Task: estimate the GGA-PBEsol result for θ-Al2Cu (I4/mcm).
Answer: elastic constant C33 194.8 GPa, elastic constant C44 28.70 GPa, Poisson's ratio (Hill average) 0.324, longitudinal speed of sound in a polycrystal 6.091 km/s, transverse speed of sound in a polycrystal 3.109 km/s and elastic Debye temperature 425.5 K
As measured, Al2Cu (I4/mcm) has a Poisson's ratio of 0.34 and a Debye temperature of 402 K (single crystal, from elastic constants, pulse-echo-overlap elastic constants at 4.2 K).